DFT results

Ta3Ni2AlC (Fd-3m, cubic)
functional: r2SCAN
remark: the magnetic order is undecided
site magnetic moment (max.): 0.34 μB
magnetisation μ0M: 0.14 T
magnitude of the spin polarisation P at the Fermi energy: 12 %

CsHf2Se6 (Immm, orthorhombic)
functional: r²SCAN+rVV10
ρ: 6.85 g/cm³
energy above the convex hull of competing phases: 22 meV atom⁻¹
cohesive energy (E_coh): 4.70 eV per atom
DOS at EF: 0.07 per eV per atom

AgCuCoF6 (Pc, monoclinic)
functional: r²SCAN+U
total magnetic moment per atom: 0.00 μ_B/atom

MgTa2O6 (P42/mnm)
functional: r2SCAN
E_form: -3.13 eV per atom

K2Na2BeP2 (R-3m, rhombohedral)
functional: r2SCAN
mean atomic volume: 27.7 Å³/atom

Gd4Cu5Zn3 (Pm, monoclinic)
functional: PBE
mean atomic volume: 19.1 Å³/atom

CrOsO4 (P21212)
functional: r²SCAN+U
ρ: 8.28 g/cm³
energy above the convex hull of competing phases: 10 meV atom⁻¹

KNa2FeF6 (C2/m, monoclinic)
functional: HSE06
redshift of the HSE06 gap Eg upon FM alignment of the moments: 0.13 eV
Eg (HSE06, FM): 3.87 eV

Tl3BiSe3 (R3m, rhombohedral)
functional: r²SCAN+rVV10
E_form: -0.41 eV per atom

LiPbF3 (R3c, rhombohedral)
functional: r2SCAN
mean atomic volume: 12.3 Å³/atom

CsYMnS3 (Cmcm, orthorhombic)
functional: r²SCAN+rVV10
ρ: 3.79 g/cm³
energy above the convex hull of competing phases: -2 meV atom⁻¹
cohesive energy (E_coh): 4.81 eV per atom

Mn2Br3Cl3 (R3, rhombohedral)
functional: r²SCAN+rVV10
mean atomic volume: 25.1 Å³/atom

Zn2SiS4 (I-42m, tetragonal)
functional: PBE
ρ: 3.20 g/cm³
energy above the convex hull of competing phases: 20 meV atom⁻¹
cohesive energy (E_coh): 3.46 eV per atom

kyawthuite (BiSbO4) (C2/c, monoclinic)
functional: r²SCAN+rVV10
mean atomic volume: 12.9 Å³/atom
measured: volume = 12.86 Å³/atom (293 K, diffraction)

Li2MgTiO4 (Imm2, orthorhombic)
functional: r²SCAN+U
E_form: -2.89 eV per atom

HoMgCu2Al2 (C2221)
functional: r2SCAN
ρ: 6.09 g/cm³
energy above the convex hull of competing phases: 85 meV atom⁻¹
DOS at EF: 0.32 per eV per atom

Li2B2Se5 (C2/c)
functional: r2SCAN
mean atomic volume: 18.6 Å³/atom
measured: volume = 18.25 Å³/atom (diffraction)

BaAg2Cd(PO4)2 (C2/m, monoclinic), nonmagnetic calculation
functional: r2SCAN
E_form: -2.04 eV per atom

B3Se2S3I (P2_1/m, monoclinic)
functional: r²SCAN+rVV10
E_form: -0.29 eV per atom

TmPd3In2 (P-3m1, trigonal)
functional: PBE
incompressibility: 111 GPa

Cs3TlMo2O8 (P-3m1, trigonal), gap: HSE06, wavelength: 589, thickness: 500
functional: r²SCAN with independent particles and HSE06's gap, at 589 nm
real part of the refractive index at 589 nm (provided the direct gap exceeds the photon energy): 1.86
optical birefringence at λ = 589 nm (provided ħω is below the direct bandgap): 0.025

CaCu4As2 (R-3m, rhombohedral)
functional: r2SCAN
ρ: 6.65 g/cm³
energy above the convex hull of competing phases: 15 meV atom⁻¹
cohesive energy (E_coh): 3.75 eV per atom
DOS at EF: 0.19 per eV per atom

Sr2PtGeO6 (I4/m)
functional: HSE06
calculated band gap Eg: 1.71 eV

PbBiO2I (Cmcm, orthorhombic)
functional: optB86b-vdW
E_form: -1.21 eV per atom

Li2CoNi3Ge2 (P-4m2, tetragonal)
functional: r2SCAN
site magnetic moment (max.): 1.27 μB
magnetisation μ0M: 0.00 T
magnitude of the spin polarisation P at the Fermi energy: 0.0 %
ferromagnetic stabilization energy relative to the lowest competing magnetic order: -24.8 meV per magnetic atom

K2TlBi (P6_3/mmc, hexagonal)
functional: PBE
ρ: 4.90 g/cm³
energy above the convex hull of competing phases: 27 meV atom⁻¹
cohesive energy (E_coh): 1.84 eV per atom
DOS at EF: 0.44 per eV per atom

TlBa2GdTe4 (Fmm2, orthorhombic)
functional: r²SCAN+rVV10
total magnetic moment per atom: 0.00 μ_B/atom

Ca3CoNi8 (R-3m, rhombohedral)
functional: r2SCAN
mean atomic volume: 14.3 Å³/atom

K2FeO3 (Pbcn, orthorhombic)
functional: r²SCAN+U
E_form: -1.61 eV per atom

guanajuatite (Bi2Se3)
functional: r²SCAN+rVV10
E_form: -0.36 eV per atom
measured: Bi2Se3 (R-3m): formation enthalpy = -145.5 kJ/mol (298.15 K)

orthorhombic Sr2Si (Pnma, orthorhombic)
functional: r²SCAN+rVV10
incompressibility: 32 GPa

TlScS2 (P-3m1, trigonal)
functional: r2SCAN
ρ: 5.53 g/cm³
cohesive energy (E_coh): 4.57 eV per atom